Calculated properties

Calculations on NiCoLa (Imma) with DFT-r2SCAN yield a stiffness coefficient c44 of 27.4 GPa, a stiffness coefficient c55 of 33.8 GPa and a stiffness coefficient c66 of 26.9 GPa. With DFT-r2SCAN, we obtain for MnRh6SiAs3 (P-6m2) a net spin moment of 0.43 Bohr magnetons per atom. Calculations on YCu9Si2 (I41/amd) with DFT-r2SCAN yield an unscreened Drude plasma energy of 4.02 eV, a lowest unscreened intraband plasma energy over electric-field directions of 3.93 eV, a position of the lowest plasmon resonance of 15.32 eV, a localised surface plasmon Q factor (−ε1/ε2) for 633 nm light of 0.39, an αs (opaque sample) of 34 % and a light transmittance τv of a 10 nm layer of 30 %. Calculations on CoSrF6 (R-3) with r2SCAN+U yield a spin splitting between the valence band edges of 0.41 eV and an energy separation between the spin-up and spin-down conduction band minima of 0.56 eV. With DFT-r2SCAN, we obtain for Ni2AuAl (P4/mmm) a Ni-3d N(EF) per eV per Ni atom of 0.38, an Au-5d N(EF) per eV per Au atom of 0.053 and an Al-3p N(EF) per eV per Al atom of 0.12. With r2SCAN+rVV10, we obtain for AlKSe2 (C2/c) an electron effective mass of 0.28 m_0. With DFT-r2SCAN, we obtain for AlAsO4 (I41md) a shear elastic modulus of 152 GPa, a Young modulus of 375 GPa, a negative ratio of transverse to axial strain of 0.23, a density of 5.12 g/cm³, a bulk modulus B of 228 GPa and an elastic anisotropy index Aᵁ of 1.0. In experiments on AlAsO4 (low-quartz type, P3121), the bulk modulus is 36 GPa (single crystal, single-crystal X-ray diffraction in diamond-anvil cell). In experiments on AlAsO4 (trigonal, P3121), the density is 3.25 g/cm³ (298 K). With r2SCAN+rVV10, we obtain for La4N2Se3 (C2/c) a stiffness coefficient c44 of 29.7 GPa, a stiffness coefficient c55 of 35.2 GPa, a stiffness coefficient c66 of 33.9 GPa, a stiffness coefficient c15 of -3.3 GPa, a stiffness coefficient c25 of 8.7 GPa and a stiffness coefficient c35 of 12.7 GPa. With r2SCAN + spin-orbit coupling, we obtain for C16H28N2O4 (P-1) a spin splitting ΔEVB of 0.00 meV, a spin-splitting parameter α of the valence band of 0.00 eV Å, a conduction-electron spin splitting of 0.00 meV and a conduction-band spin-splitting constant α of 0.00 eV Å. With DFT-r2SCAN, we obtain for HfMnB4 (P6/mmm) a Hf-5d N(EF) per eV per Hf atom of 0.16, a Mn-3d N(EF) per eV per Mn atom of 0.33 and a B-2p N(EF) per eV per B atom of 0.054. With DFT-r2SCAN, we obtain for ZrAg2SrF8 (Pmmm) a pressure coefficient of the band gap dE_g/dP of -12.3 meV/GPa, a calculated change in band gap per unit volumetric strain of 0.89 eV, a calculated direct-gap volume deformation potential aV of 0.99 eV and a bulk modulus B of 72.2 GPa. With DFT-r2SCAN, we obtain for In5RhCa (P4/mmm) a density of electronic states at εF of 0.33 per eV per atom. Calculations on PuMnRbCl6 (P-31c) with r2SCAN+U+rVV10 yield a formation energy per atom of -2.10 eV atom⁻¹. Calculations on C16H12F2N2O2 (P-1) with r2SCAN+rVV10 yield a NN H–N separation of 1.01 Å, a NN C–H separation of 1.08 Å, a NN C–N separation of 1.16 Å, a NN C–O separation of 1.23 Å, a C–C nearest-neighbor distance of 1.35 Å and a NN C–F separation of 1.35 Å. Calculations on GeSbS (C2/m) with r2SCAN+rVV10 yield an average partial charge on germanium by Bader partitioning of 0.62 e, an average partial charge on antimony by Bader partitioning of 0.17 e and an average partial charge on sulfur by Bader partitioning of -0.79 e. Calculations on MnO5S (C2/c) with r2SCAN+U yield an average partial charge on manganese by Bader partitioning of 2.09 e, an average partial charge on sulfur by Bader partitioning of 4.10 e and an average partial charge on oxygen by Bader partitioning of -1.24 e.